According to LDA, SrRu2SnO6 (space group P4/mmm) (at 8 GPa) has a volume of 11.2 Å³ per atom.
At the PBEsol level, 14H-silicon carbide (-3.6% biaxial strain in the (0001) plane) shows a strain normal to the (0001) plane of 0.870 %.
Experiment gives Si0.5Ge0.5 (diamond-type random alloy, Fd-3m) a highest zone-centre phonon of 490 cm⁻¹ (film, 300 K, Raman scattering). At the BLYP level, wurtzite SiGe (+1.2% uniaxial strain along [11-20]) (remark: without LO-TO splitting) shows a top optical phonon of 379 cm⁻¹.
According to HSE06, OsGe (space group P213) (on the lattice of OsSi) has a calculated band gap of 0.85 eV.
According to revTPSS, Ni2PBr (space group P3m1) (on the lattice of Ni2PCl) has a net moment of 0.19 μB per atom.
At the PBEsol level, Mg2STe (space group R3m) shows a shear modulus (Hill average) of 14.39 GPa, a Young's modulus (Hill average) of 38.93 GPa, an elastic constant C11 of 68.26 GPa, an elastic constant C12 of 32.99 GPa and an elastic constant C13 of 29.65 GPa.
According to HSE06@PBE, GeTeO4 (space group Cmmm) (on the lattice of SnTeO4) has a calculated smallest direct gap of 1.913 eV.
According to r2SCAN, Cs2GeF6 (cesium hexafluorogermanate) (space group Fm-3m) has a lowest optical phonon at the zone centre (negative if imaginary) of 63.96 cm⁻¹, a mean electronic relative permittivity of 2.015, a long-wavelength refractive index (mean over directions) of 1.419 and a birefringence (extraordinary less ordinary index) of 0.000.
At the PBE level, Tm3La2Co3Ga2 (space group I213) shows an energy of formation of -0.33 eV per atom.
According to PBEsol, AgZn2GaO4 (space group P2/m) (at 6 GPa) has a mean electron mass of 0.43 electron masses.
At the SevenNet-0 (machine-learned potential) level, ZrSi2C3 (space group P63mc) shows a volume of 12.3 Å³ per atom.
At the PBE+U level, K2CoSi2O6 (space group C2221) shows a lattice constant a of 6.457 Å, a lattice constant b of 9.731 Å and a lattice constant c of 10.53 Å.
At the PET-OMAD-S+D3(BJ) (machine-learned potential) level, InGa3Se3S (space group P3m1) (remark: without LO-TO splitting) shows a top optical phonon of 313 cm⁻¹.
In experiments on unstrained V2O3 (R-3c), the volume is 9.91 Å³/atom (diffraction). According to PBEsol, corundum vanadium trioxide (space group R-3c) (+1.5% biaxial strain in the (0001) plane) has a volume of 9.5 Å³ per atom.
According to HSE06@PBE, K5AuAs2 (space group P63/mmc) has a calculated band gap of 1.02 eV.
According to r2SCAN, Nb2CN (space group R-3m) has a density of states within about 0.4 eV of the Fermi level of 0.295 states/eV per atom and an energy relative to the Imma order of -21.92 meV/atom.